Within MACE-MPA-0 (machine-learned potential), Ce2CoAgIn (space group Pmc21) (remark: without LO-TO splitting) is found to have a highest phonon wavenumber at q = 0 (without LO–TO splitting) of 150 cm^-1.
Within SevenNet-0 (machine-learned potential), tetragonal Al2IrMn (space group P4/mmm) (remark: without LO-TO splitting) is found to have a highest phonon wavenumber at q = 0 (without LO–TO splitting) of 307 cm^-1.
Within PET-OMat-S (machine-learned potential), orthorhombic TiSi (space group Cmmm) (+4.5% biaxial strain in the (010) plane, other dimensions held) (remark: without LO-TO splitting) is found to have a highest phonon wavenumber at q = 0 (without LO–TO splitting) of 296 cm^-1.
Within PET-OMat-S (machine-learned potential), tetragonal Co2IrTa (space group P4/mmm) (+3.38% shear strain between [110] and [001]) (remark: without LO-TO splitting) is found to have a highest phonon wavenumber at q = 0 (without LO–TO splitting) of 248 cm^-1.
AgH2N (space group I-4) was studied in GGA-PBEsol (remark: without LO-TO splitting), where its highest phonon wavenumber at q = 0 (without LO–TO splitting) equals 3433 cm^-1.
LiHV2O6 (space group R3) was studied in PET-MAD-S 1.6 (machine-learned potential) (remark: without LO-TO splitting), where its highest phonon wavenumber at q = 0 (without LO–TO splitting) equals 1238 cm^-1.
orthorhombic Zr3GeO8 (space group Cmmm) was studied in rigid-ion Morse (force field) (remark: without LO-TO splitting), where its highest phonon wavenumber at q = 0 (without LO–TO splitting) equals 961 cm^-1.
Within PET-OMat-S (machine-learned potential), trigonal ordered In0.5Ga0.5Sb (space group P3m1) (at 2 GPa) (remark: without LO-TO splitting) is found to have a highest phonon wavenumber at q = 0 (without LO–TO splitting) of 202 cm^-1.
Within GGA-PBE, orthorhombic Ag3Zn (space group Cmmm) (remark: without LO-TO splitting) is found to have a highest phonon wavenumber at q = 0 (without LO–TO splitting) of 181 cm^-1.
Within r²SCAN+rVV10, orthorhombic AlOCl (space group Pmmn) (remark: without LO-TO splitting) is found to have a highest phonon wavenumber at q = 0 (without LO–TO splitting) of 827 cm^-1.
SnSiO4 (space group P21) was studied in SevenNet-l3i5+D3(BJ) (machine-learned potential) (remark: without LO-TO splitting), where its highest phonon wavenumber at q = 0 (without LO–TO splitting) equals 1060 cm^-1.
Within SevenNet-0 (machine-learned potential), ZrHf5N6 (space group C2/m) (remark: without LO-TO splitting) is found to have a highest phonon wavenumber at q = 0 (without LO–TO splitting) of 478 cm^-1.
Within PET-OMat-S (machine-learned potential), tetragonal MoTiSr3O7 (space group I4mm) (remark: without LO-TO splitting) is found to have a highest phonon wavenumber at q = 0 (without LO–TO splitting) of 624 cm^-1.
tetragonal PbHfSr2O6 (space group P4/mmm) was studied in SevenNet-0 (machine-learned potential) (remark: without LO-TO splitting), where its highest phonon wavenumber at q = 0 (without LO–TO splitting) equals 765 cm^-1.
Within GGA-PBEsol, trigonal MgGeNAs (space group P3m1) (remark: without LO-TO splitting) is found to have a highest phonon wavenumber at q = 0 (without LO–TO splitting) of 684 cm^-1.
Within GGA-PBE, zincblende CdS (space group F-43m) (remark: without LO-TO splitting) is found to have a highest phonon wavenumber at q = 0 (without LO–TO splitting) of 229 cm^-1. Experimentally, CdS (F-43m) has a highest zone-centre phonon of 246 cm⁻¹ (film, 4.1 nm, 100 K, in situ resonant Raman).